Calculated properties

infinite-layer FeSrO₂ (101) surface in No. 123 / r2SCAN / surface energy σ: 0.95 J m⁻²
AlIn₃P₄ in No. 215 / GW (G0W0 from HSE06) / calculated VBM–CBM gap: 2.31 eV [experiment: AlIn3P4 (alloy, P63mc): band gap = 2.05 eV (nanostructure, 300 K, cathodoluminescence)]
V₃SnLi₂O₈ in No. 9 / r2SCAN+U+rVV10 (remark: the magnetic order is undecided) / maximum magnetic moment on an individual atom: 1.41 μ_B / saturation magnetic polarisation Js: 0.41 T / energetic preference for ferromagnetism over the lowest-lying alternative ordering: 0.0 meV per magnetic atom
RbSrCl3 in R-3 / r2SCAN+rVV10 / magnetic moment per atom: 0.00 μB per atom
Cu2CdSiS4 in Pmn21 / HSE06 / formation enthalpy: -0.66 eV per atom
α-Ta / r2SCAN / volumetric mass density: 16.65 g/cm3 / cohesive energy of the solid: 7.96 eV per atom / total density of states (TDOS) at EF: 1.226 per eV per atom [experiment: density = 16.654 g/cm³ (given as specific gravity), cohesive energy = 8.11 eV per atom (with the zero-point energy taken out)]
perovskite VScO₃ / HSE06 / calculated smallest direct band-gap energy Eg,dir: 2.77 eV / volumetric mass density: 4.66 g/cm3 / decomposition energy (negative if stable): 49 meV atom⁻¹
Ga₃Co₈Mn₄Ge in No. 166 / r2SCAN / volumetric mass density: 8.83 g/cm3 / decomposition energy (negative if stable): 1 meV atom⁻¹ / cohesive energy of the solid: 4.18 eV per atom / total density of states (TDOS) at EF: 0.53 per eV per atom
As₄S₄ in No. 15 / r2SCAN+D4 / K0: 12 GPa [experiment: bulk modulus = 10.9 GPa (single crystal, high-pressure single-crystal X-ray diffraction)]
Bi2WO6 in C2/m, (40-1) surface / r2SCAN / surface energy σ: 0.62 J m⁻²
PtSe in No. 131 / HSE06 / calculated VBM–CBM gap: 0.93 eV
Cu3VTe3Se in R3m / HSE06 / calculated VBM–CBM gap: 1.10 eV